First-principles data

At the DFT-PBEsol level, sinoite (disilicon dinitride oxide) shows a ρ of 2.772 g/cm^3, an average distance from each atom to its closest neighbor of 1.671 Å, a cell length a of 8.931 Å, a b-axis length of 5.521 Å, a c-axis length of 4.868 Å and a mean distance d_avg of the 4 nearest atoms from the Si site of 1.706 Å. When it is measured, the density is 2.84 g/cm³ (sinoite, calculated density) and a = 8.843, b = 5.473, c = 4.835 Å (on the paper's own axes).
At the r²SCAN+D3(BJ) level, CuSn2O3 in Pmmn shows a ρ of 6.837 g/cm^3, an average distance from each atom to its closest neighbor of 2.077 Å, a cell length a of 3.365 Å, a b-axis length of 10.82 Å, a c-axis length of 4.654 Å and a mean distance d_avg of the 3 nearest atoms from the Cu site of 2.082 Å.
At the DFT-PBEsol level, Au4CuBi4 in I-42m shows a ρ of 13.23 g/cm^3, an average distance from each atom to its closest neighbor of 2.651 Å, a cell length a of 5.971 Å, a c-axis length of 11.88 Å and a mean distance d_avg of the 7 nearest atoms from the Bi site of 2.953 Å.
At the DFT-r2SCAN level, Ru7Fe in Fm-3m shows a ρ of 11.79 g/cm^3, an average distance from each atom to its closest neighbor of 2.669 Å, a cell length a of 7.548 Å and a mean distance d_avg of the 12 nearest atoms from the Fe site of 2.669 Å.
At the DFT-PBEsol level, CaAg2AlSe4 in I222 shows a ρ of 5.403 g/cm^3, an average distance from each atom to its closest neighbor of 2.521 Å, a cell length a of 7.055 Å, a b-axis length of 7.089 Å, a c-axis length of 7.357 Å and a mean distance d_avg of the 8 nearest atoms from the Ca site of 3.179 Å.
At the DFT-r2SCAN level, Cu3Au-type Pt3Ti (under uniaxial strain of -0.5% in the [001] direction) shows a ρ of 17.47 g/cm^3, an average distance from each atom to its closest neighbor of 2.768 Å, a distance from titanium to the closest atom in its first coordination shell of 2.768 Å, a distance from Ti to its farthest first-shell neighbor of 2.778 Å and an average lateral strain of 0.181 %.
According to DFT-r2SCAN, CdCu2SiS4 in Ama2 has a ρ of 4.117 g/cm^3, an average distance from each atom to its closest neighbor of 2.214 Å, a cell length a of 7.530 Å, a b-axis length of 7.473 Å and a c-axis length of 11.35 Å. Experiment gives CdCu2SiS4 (low-temperature, orthorhombic, Pmn21) a density of 4.2621 g/cm³ (X-ray density).
At the DFT-r2SCAN level, MoCu6O8 in Pm-3 (under uniaxial strain of -2.4% in the [110] direction) shows a ρ of 6.229 g/cm^3, an average distance from each atom to its closest neighbor of 1.948 Å, a distance from molybdenum to the closest atom in its first coordination shell of 2.125 Å, a distance from Mo to its farthest first-shell neighbor of 2.161 Å and an average lateral strain of 1.093 %.